With r2SCAN+U, we obtain for SrMoF4 in I4/mcm, No. 140 a calculated band gap of 3.16 eV.
With r²SCAN, we obtain for KCuFeF6 in P2_1/c, No. 14 a cell volume per atom of 13.8 Å^3/atom.
With r²SCAN, we obtain for LaIr2P in P4/nmm, No. 129 a net magnetization of 0.00 Bohr magnetons per atom.
Calculations on CuMnF4 in P2/c, No. 13 with r2SCAN+U yield a mass density of 4.03 g/cm^3 and an E_compound − E_competing phases of 48 meV/atom.
Calculations on Ba3IrN3 in P6_3/m, No. 176 with GGA-PBE yield an E_f of -0.46 eV per atom.
Calculations on Ti3NbC4 in I4/mmm, No. 139 with r²SCAN yield a cell volume per atom of 10.4 Å^3/atom.
With GGA-PBE, we obtain for niobium dioxide in P2_1/c, No. 14 an E_f of -2.47 eV per atom. In the lab, NbO2 (deformed rutile, I41/a) shows a formation enthalpy of -188.9 kcal/mol (298.15 K, third-law analysis of data at 1177-1361 K, equilibrium with Cr).
With r2SCAN+U, we obtain for Ca2FeO4 in P31m a mass density of 4.06 g/cm^3 and an E_compound − E_competing phases of 35 meV/atom.
Calculations on VSi2O6 in C2/m, No. 12 with r2SCAN+rVV10 (remark: the magnetic order is undecided) yield a net magnetization of 0.11 Bohr magnetons per atom.
Calculations on sodium barium orthovanadate in P1, No. 1 with r2SCAN+U yield a net magnetization of 0.00 Bohr magnetons per atom.
Calculations on Zr3Pd2CuGa3 in P-62m with r²SCAN yield a cell volume per atom of 17.1 Å^3/atom.
With r²SCAN, we obtain for Pd2InBi2 in P4/mmm, No. 123 an E_f of -0.32 eV per atom.
Calculations on VO(OH) in Pmn21 with r2SCAN+rVV10 yield a cell volume per atom of 8.1 Å^3/atom.
With HSE, we obtain for thallium(I) chloride in P2_13, No. 198 a calculated minimum vertical gap between the valence and conduction bands of 3.59 eV. As measured, TlCl (CsCl structure, Pm-3m) has a smallest direct gap of 3.41 eV (4.2 K, X6+ to X6-).
With r²SCAN, we obtain for Th6PdSi2 in I4/mcm, No. 140 a mass density of 10.72 g/cm^3, an E_compound − E_competing phases of 57 meV/atom, a cohesive energy Ec of 5.95 eV per atom and an electronic density of states at the Fermi level N(EF) of 1.22 per eV per atom.
Calculations on Pa2Mo2O11 in R-3m, No. 166 with HSE yield a calculated band gap of 4.60 eV.
With r²SCAN, we obtain for LaMgGa in Imma, No. 74 (no spin) an E_f of -0.46 eV per atom.
Calculations on KMo2F6 in I-4m2 with r2SCAN+U yield a calculated band gap of 3.05 eV.
With r2SCAN+D4, we obtain for MoO2Cl2·H2O in Pmn21 a mass density of 2.95 g/cm^3 and an E_compound − E_competing phases of -3 meV/atom.
With GGA-PBEsol, we obtain for RbLuAgTe4 in P4/nmm, No. 129 a mass density of 6.97 g/cm^3 and an electronic density of states at the Fermi level N(EF) of 0.26 per eV per atom.
With r2SCAN+U, we obtain for K4Mn3F12 in Cmmm a cell volume per atom of 14.8 Å^3/atom. As measured, K4Mn3F12 (I41/amd) has a volume of 14.97 Å³/atom (diffraction).
With r²SCAN, we obtain for CsMgPO4 in Pnma a calculated minimum vertical gap between the valence and conduction bands of 5.28 eV.
With HSEsol, we obtain for CaCu2TeBr2 in P21/c a cell volume per atom of 26.9 Å^3/atom.
Calculations on OsSi2P4 in Cmc2_1, No. 36 with r²SCAN yield a mass density of 5.34 g/cm^3, an E_compound − E_competing phases of 71 meV/atom and a cohesive energy Ec of 4.77 eV per atom.